First-principles data

PBE0 gives akimotoite (MgSiO3) a theoretical minimum direct energy gap of 9.05 eV. When MgSiO3 (enstatite, Pbca) is measured, the band gap is 8.8 eV (300 K, normal-incidence specular reflectance).
GLLB-SC predicts that Cs2In2(Te4O10)(TeO3)2 in P-1, No. 2 (geometry optimized with r2SCAN) has a theoretical minimum direct energy gap of 5.22 eV.
B3LYP predicts that cubic Hf3N4 has a theoretical minimum direct energy gap of 2.46 eV. Experimentally, it has a band gap of 1.8 eV (cubic (c-Hf3N4)).
HSEsol gives KCu4AsS4 in P2_1, No. 4 a theoretical minimum direct energy gap of 2.33 eV.
PBE0 predicts that Bi2Fe4O9 in Pbam, No. 55 has a theoretical minimum direct energy gap of 4.36 eV. When Bi2Fe4O9 (Pbam) is measured, the smallest direct gap is 2.8 eV (film, optical).
r²SCAN+D3 gives alpha-SnS a theoretical minimum direct energy gap of 1.31 eV. Experiment gives it a smallest direct gap of 1.3 eV (orthorhombic, bulk).
PBEsol-1/2 gives ZnAs in Pbca (on the r2SCAN structure) a theoretical minimum direct energy gap of 0.98 eV.
DFT-HSE06 predicts that RbClO3 in R3m has a theoretical minimum direct energy gap of 7.19 eV.
B3LYP gives BaSn2S5 in Pccn, No. 56 (cell and ions relaxed in r2SCAN+rVV10) a theoretical minimum direct energy gap of 2.86 eV.
DFT-HSE06 gives OsO2 in P4_2/mnm, No. 136 a theoretical minimum direct energy gap of 0.50 eV.
DFT-r2SCAN predicts that Ba2V4Te3O18 in C2/c has a theoretical minimum direct energy gap of 3.23 eV.
B3LYP gives Ag5IO6 in R-3c (on the r2SCAN structure) a theoretical minimum direct energy gap of 1.54 eV. Experimentally, it has a band gap of 1.4 eV (optical).
AM05 predicts that zero-dimensional perovskite Cs4PbBr6 in R-3c has a theoretical minimum direct energy gap of 3.91 eV. In the lab, it shows an optical gap of 3.94 eV (single crystal, 295 K, optical absorption).
r²SCANh predicts that kesterite Cu2ZnGeS4 (geometry optimized with r2SCAN) has a theoretical minimum direct energy gap of 1.71 eV. When it is measured, the band gap is 2.25 eV (single crystal, spectroscopic ellipsometry at room temperature).
CAM-B3LYP gives pseudobrookite MgTi2O5 (geometry optimized with r2SCAN) a theoretical minimum direct energy gap of 7.65 eV. In experiments on MgTi2O5 (Cmcm), the band gap is 3.4 eV (pseudobrookite).
G0W0@r²SCAN predicts that AsI3 in R-3 (on the r2SCAN+rVV10 structure) has a theoretical minimum direct energy gap of 3.18 eV.